[DFT (PBEsol)] ordered GeS₀.₅Se₀.₂₅Te₀.₂₅ (space group P2₁/m, monoclinic): lattice parameter a = 7.866 Å, unit-cell edge length b = 3.920 Å, unit-cell parameter c = 11.20 Å, mass density = 5.399 g/cm3, mean distance to the closest neighbouring atom = 2.636 Å, β angle of the conventional unit cell = 91.65 degrees
[DFT (PBEsol)] Ba-Pt-Pd-Al compound BaPtPdAl₂ (space group Cmme, orthorhombic), rubidium replacing barium, on 1 of 6 sublattice sites: lattice parameter a = 6.289 Å, unit-cell edge length b = 6.315 Å, unit-cell parameter c = 10.31 Å, ⟨d⟩ from the doped site to its 18 NNs = 3.459 Å, relative change in volume per atom = -0.159 %
[r2SCAN meta-GGA] barium rhodium germanide BaRh₃Ge₂ (space group P6/mmm, hexagonal), yttrium replacing barium, on 1 of 6 sublattice sites: lattice parameter a = 5.817 Å, unit-cell parameter c = 3.694 Å, ⟨d⟩ from the doped site to its 20 NNs = 3.396 Å, relative change in volume per atom = -1.356 %
[r2SCAN meta-GGA] ordered Mg₀.₂₅Cd₀.₂₅Zn₀.₅O (space group P4̄2m, tetragonal), aluminum replacing magnesium, on 1 of 4 sublattice sites: lattice parameter a = 4.712 Å, unit-cell parameter c = 4.598 Å, ⟨d⟩ from the doped site to its 4 NNs = 1.794 Å, relative change in volume per atom = -0.396 %
[r2SCAN meta-GGA] trirutile Ta₂VO₆, titanium replacing tantalum, on 1 of 8 sublattice sites (remark: not the ground state): lattice parameter a = 4.738 Å, unit-cell parameter c = 9.088 Å, ⟨d⟩ from the doped site to its 6 NNs = 1.989 Å, relative change in volume per atom = -1.671 %
[r2SCAN meta-GGA] MoSi2-type Ti₂Pd: lattice parameter a = 3.103 Å, unit-cell parameter c = 9.950 Å [measured: a = 3.09, c = 10.04 Å (C11b)]
[r2SCAN meta-GGA] Zr-Ta-Ga compound ZrTa₃Ga₂ (space group Fmm2, orthorhombic), tin replacing tantalum (next to 4 Ga, 8 Ta and 3 Zr), on 1 of 18 sublattice sites: lattice parameter a = 5.161 Å, unit-cell edge length b = 9.144 Å, unit-cell parameter c = 8.958 Å, ⟨d⟩ from the doped site to its 15 NNs = 3.159 Å, relative change in volume per atom = 0.791 %
[r2SCAN meta-GGA] Ga₃Al₃AsSb₅ (space group Pm, monoclinic), tin replacing gallium (site 1 of 3), on 1 of 6 sublattice sites: lattice parameter a = 7.534 Å, unit-cell edge length b = 4.335 Å, unit-cell parameter c = 10.57 Å, ⟨d⟩ from the doped site to its 4 NNs = 2.814 Å, relative change in volume per atom = 2.587 %
[r2SCAN meta-GGA] α-Zn₃P₂ (space group P4₂/nmc, tetragonal), ruthenium replacing zinc (site 3 of 3), on 1 of 24 sublattice sites: lattice parameter a = 8.016 Å, unit-cell parameter c = 11.23 Å, ⟨d⟩ from the doped site to its 3 NNs = 2.335 Å, relative change in volume per atom = -1.328 %
[r2SCAN meta-GGA] V-Mo-Ir compound VMoIr₆ (space group P6̄m2, hexagonal), copper replacing iridium (site 2 of 2), x_Cu = 5.56%: lattice parameter a = 5.450 Å, unit-cell parameter c = 4.355 Å, ⟨d⟩ from the doped site to its 12 NNs = 2.705 Å, relative change in volume per atom = -0.519 %
[HSE06 hybrid DFT] lithium aluminum selenide LiAlSe₂ (space group Pna2₁, orthorhombic): lattice parameter a = 6.859 Å, unit-cell edge length b = 8.282 Å, unit-cell parameter c = 6.557 Å [measured: a = 6.823, b = 8.266, c = 6.524 Å (single crystal, single-crystal X-ray diffraction, on the paper's own axes)]
[r2SCAN meta-GGA] Sr-Ag-Ga compound SrAg₃Ga₂ (space group P6/mmm, hexagonal), tin replacing gallium, on 1 of 12 sublattice sites: lattice parameter a = 5.806 Å, unit-cell parameter c = 4.341 Å, ⟨d⟩ from the doped site to its 6 NNs = 2.834 Å, relative change in volume per atom = 1.276 %
[r2SCAN meta-GGA] Ti2Se3 (space group P21/m): lattice parameter a = 6.496 Å, unit-cell edge length b = 3.608 Å, unit-cell parameter c = 9.085 Å
[HSE06 hybrid DFT] monoclinic ZrO₂ (space group P2₁/c, monoclinic), ruthenium replacing zirconium, x_Ru = 6.25%: lattice parameter a = 5.139 Å, unit-cell edge length b = 5.166 Å, unit-cell parameter c = 5.334 Å, ⟨d⟩ from the doped site to its 7 NNs = 2.141 Å, relative change in volume per atom = -0.453 %
[r2SCAN meta-GGA] KNa2Ag3P2 (space group R-3m), Cd substituting for Ag, 1 in 12: lattice parameter a = 5.694 Å, unit-cell parameter c = 19.87 Å, ⟨d⟩ from the doped site to its 2 NNs = 2.489 Å, relative change in volume per atom = 0.423 %
[r2SCAN+D3(BJ)] Sr₂TeI₂ (space group P3̄m1, trigonal): lattice parameter a = 4.739 Å, unit-cell parameter c = 10.84 Å
[DFT (PBEsol)] sodium thulium sulfide NaTmS₂ (space group R3̄m, rhombohedral): lattice parameter a = 3.908 Å, unit-cell parameter c = 19.60 Å, mass density = 4.918 g/cm3, mean distance to the closest neighbouring atom = 2.740 Å, smallest interatomic separation = 2.691 Å [measured: a = 3.916, c = 19.767 Å (diffraction)]
[r2SCAN meta-GGA] calcium tin oxide Ca₉Sn₃O₂ (space group P3̄m1, trigonal), indium replacing tin (site 2 of 2), on 1 of 6 sublattice sites: lattice parameter a = 6.911 Å, unit-cell parameter c = 8.481 Å, ⟨d⟩ from the doped site to its 12 NNs = 3.465 Å, relative change in volume per atom = 0.588 %
[r2SCAN meta-GGA] Mo-Pd-Au compound MoPd₁₂Au₃ (space group P4/mmm, tetragonal): lattice parameter a = 3.941 Å, unit-cell parameter c = 15.84 Å
[HSE06 hybrid DFT] stannite Cu₂ZnSnS₄, titanium replacing tin, on 1 of 5 sublattice sites: lattice parameter a = 5.422 Å, unit-cell parameter c = 10.88 Å, ⟨d⟩ from the doped site to its 4 NNs = 2.288 Å, relative change in volume per atom = -0.972 %
[r2SCAN meta-GGA] SrIrZnGa (space group R3m): lattice parameter a = 4.341 Å, unit-cell parameter c = 16.42 Å
[r2SCAN meta-GGA] Ga4As3Bi (space group C2): lattice parameter a = 8.272 Å, unit-cell edge length b = 11.73 Å, unit-cell parameter c = 4.116 Å
[r2SCAN meta-GGA] Ga7AlP2Sb6 (space group Cm): lattice parameter a = 7.324 Å, unit-cell edge length b = 4.229 Å, unit-cell parameter c = 27.70 Å
[r2SCAN meta-GGA] Hf4CuZn3 (space group P4/mmm): lattice parameter a = 3.254 Å, unit-cell parameter c = 13.16 Å